Compound, Space group, Case, measured, Theory, Remark, E_f [eV/atom]
BaSrRu₂Te₂O₁₂, "C2, no. 5", -, -, HSE06, -, -1.59
Hf₂O, "Pnnm, no. 58", -, -, vdW-DF-cx, doubtful: it includes the strain energy of another functional's geometry, -1.93
HfTiMnRh, "P4mm, no. 99", -, -, r2SCAN, -, -0.55
MgBe₃Po₄, "P4̄3m, no. 215", -, -, r2SCAN, -, -0.23
Mg7In2, P-31m, -, -, OFR2, doubtful: it includes the strain energy of another functional's geometry, -0.04
Zr₂Ni₃Ir, "R3̄m, no. 166", -, -, r2SCAN, -, -0.57
HfZr2PdNiCuAl3, Pm, -, -, r2SCAN, -, -0.65
ordered ZnSe₀.₂Te₀.₈, "I4̄m2, no. 119", -, -, r2SCAN, -, -0.61
CaBiSe₂Br, "C2/m, no. 12", -, -, r2SCAN, -, -1.38
Ag₂TeI₆, "P3̄1m, no. 162", "two-dimensional (2D) nanosheet, 1-layer-thick film", -, r2SCAN, doubtful: it includes the strain energy of another functional's geometry, -0.35
Al₃InNPAs₂, "Pmm2, no. 25", -, -, GAM, -, 0.13
ZrSeS, "Imma, no. 74", -, -, r2SCAN, -, -1.69
BaCa₃Pd₂O₆, "C2, no. 5", -, -, MACE-MPA-0 (machine-learned potential), -, -2.14
AsSBr, "P2₁/m, no. 11", "two-dimensional (2D) nanosheet, 1-layer-thick film", -, LDA, doubtful: it includes the strain energy of another functional's geometry, -0.44
TiPtO₄, "I4₁md, no. 109", -, -, r2SCAN, -, -1.96
MnCoPt4Ni8, P-1, -, -, MACE-MPA-0 (machine-learned potential), -, -0.07
UNi5, F-43m, -, "formation enthalpy -0.4098 eV/atom (295 K, solution calorimetry in liquid aluminium)", r2SCAN, -, -0.21
ZnN₆, "C2, no. 5", -, "ZnN6 (phase not stated): formation enthalpy 52 kcal/mol, or 0.322 eV/atom (298.15 K)", PBEsol+D3(BJ), doubtful: it includes the strain energy of another functional's geometry, 0.29
Zr₆FeGa₂, "P6̄2m, no. 189", -, -, PBEsol, -, -0.41
BaPtO₃, "P6₃mc, no. 186", -, -, HSE06, -, -1.60
TiSiC2, P-4m2, -, -, MS-PBEl, doubtful: it includes the strain energy of another functional's geometry, -0.13
SrAuP, "I4₁md, no. 109", -, -, WC, doubtful: it includes the strain energy of another functional's geometry, -0.91
Sc₃IrRhCu, "C2/m, no. 12", -, -, SevenNet-0 (machine-learned potential), -, -0.82
Mg₃RhPt₂In₃, "P6̄2m, no. 189", -, -, r2SCAN, doubtful: it includes the strain energy of another functional's geometry, -0.58